With vdW-DF3-opt2, we obtain for the (100) facet of Y2ScInN4 in Pmm2 (d_slab = 11.9 Å) (remark: doubtful: it includes the strain energy of another functional's geometry) a surface energy of 1.1 J/m2. Calculations on the point defect P_O in wurtzite beryllium oxide (P doping level: 6.25%) with r2SCAN+SOC yield a computed widest gap near the Fermi level of 4.323 eV and a computed gap between filled and empty levels of 1.100 eV. When undoped BeO (bromellite, P63mc) is measured, the band gap is 10.2 eV. With rVV10, we obtain for a sheet of AgSb2Te4 in R-3m (2 layers) a density of states within about 0.2 eV of the Fermi level of 0.595 states/eV per atom. Calculations on the point defect Ba_La in Rb2LaOsO6 in Fm-3m (1 of 4 replaced) with BEEF-vdW yield a density of states within about 0.4 eV of the Fermi level of 0.470 states/eV per atom. With PBEsol+DMFT, we obtain for LiMoOsAl in F-43m a computed band gap of 0.0 eV. With DFT (r2SCAN), we obtain for RuIr in P-3m1 a volume of 14 Å³/atom. Calculations on Bi4Se3 in C2/m with rev-vdW-DF2 yield a volume of 31 Å³/atom. Measurements on Bi4Se3 (R-3m) find a volume of 30.08 Å³/atom (diffraction). With BEEF-vdW, we obtain for TaNbCr4 in I-4m2 a density of states within about 0.4 eV of the Fermi level of 1.111 states/eV per atom. Calculations on the point defect Fe_Ni in Co2NiCuAl4 in P4mm (1 of 4 replaced) with DFT (r2SCAN) (remark: doubtful) yield a density of states within about 0.4 eV of the Fermi level of 0.299 states/eV per atom, a spin polarisation near the Fermi level of 11.92 %, a net spin moment of the cell of 3.237 μB and a largest spin moment on one atom of 1.468 μB. With hybrid DFT (HSE06), we obtain for the point defect H_i^0 in Fr2AgSbCl6 in Fm-3m (supercell of 30 atoms) a computed widest gap near the Fermi level of 2.328 eV, a computed gap between filled and empty levels of 2.328 eV and a net spin moment of the cell of 1 μB. With rigid-ion Morse (force field), we obtain for Mg3NiO4 in Cmmm a shear modulus (Hill average) of 104.4 GPa, a Young's modulus (Hill average) of 261.1 GPa, a Poisson's ratio (Hill average) of 0.250, a longitudinal speed of sound in a polycrystal of 8.538 km/s, a transverse speed of sound in a polycrystal of 4.928 km/s and an elastic Debye temperature of 770.6 K. Calculations on the point defect V_H^0 in Ca5P3H in P63/mcm (supercell of 36 atoms) with r2SCAN+D3(BJ) yield a net spin moment of the cell of 1 μB and a largest spin moment on one atom of 0.034 μB. Calculations on the point defect P_Se (site 1 of 5) in HfSSe in P1 (1 of 10 replaced) with PET-OMat-S+D3(BJ) (machine-learned potential) yield a substitution energy of 1.9 eV. Calculations on the point defect F_O in NiTiO3 (nickel titanate) in R3c (1 of 24 replaced) with DFT (PBEsol) (remark: not the ground state) yield a computed widest gap near the Fermi level of 0.430 eV and a computed gap between filled and empty levels of 0.000 eV. Calculations on Ti substituting for Zr (13-fold site) in Zr5Ru in C2/m (1 in 30) with rev-vdW-DF2 yield a density of states within about 0.4 eV of the Fermi level of 1.169 states/eV per atom. With BEEF-vdW, we obtain for Cd6Te5Se in I222 (remark: doubtful: it includes the strain energy of another functional's geometry) a formation energy of -0.3 eV/atom. With DFT (PBEsol), we obtain for a neutral Cu vacancy in Ru2CuO6 in P42/mnm (36-atom cell) a density of states within about 0.4 eV of the Fermi level of 0.569 states/eV per atom. With r2SCAN+rVV10, we obtain for the (010) facet of MgSc5N6 in C2/m (d_slab = 14.2 Å) a work function of 4.3 eV. With DFT (PBEsol), we obtain for the point defect S_P (site 4 of 8) in Ga5Al3P8 in Cm (1 of 16 replaced) a substitution energy of 0.3 eV. Calculations on the point defect V_Ta^0 (next to 12 Fe and 4 Ta) in MgTa3Fe8 in P3m1 (supercell of 36 atoms) with DFT (PBEsol) (remark: doubtful: the cells may be in different spin or electronic states, so their differences needn't come from the stated change) yield a net spin moment of the cell of 24.54 μB. With DFT (r2SCAN), we obtain for V8Mo in I4/mmm a lattice constant a of 9.010 Å, a lattice constant c of 2.992 Å, a density of 6.884 g/cm³, a mean distance to the nearest neighbour of 2.565 Å and a shortest distance between two atoms of 2.551 Å. With DFT (PBEsol), we obtain for Ca3MgMo4O16 in C2 a computed band gap of 2.7 eV. With DFT (PBEsol), we obtain for a neutral Zn-on-S antisite (next to 1 Cd and 3 Zn) in CdZn3S2Te2 in Pm (32-atom cell) a computed gap between filled and empty levels of 0.000 eV. Calculations on the (100) surface of V2MoB4 in Immm (4.5 Å film) with DFT (r2SCAN) yield a computed band gap of 0.0 eV.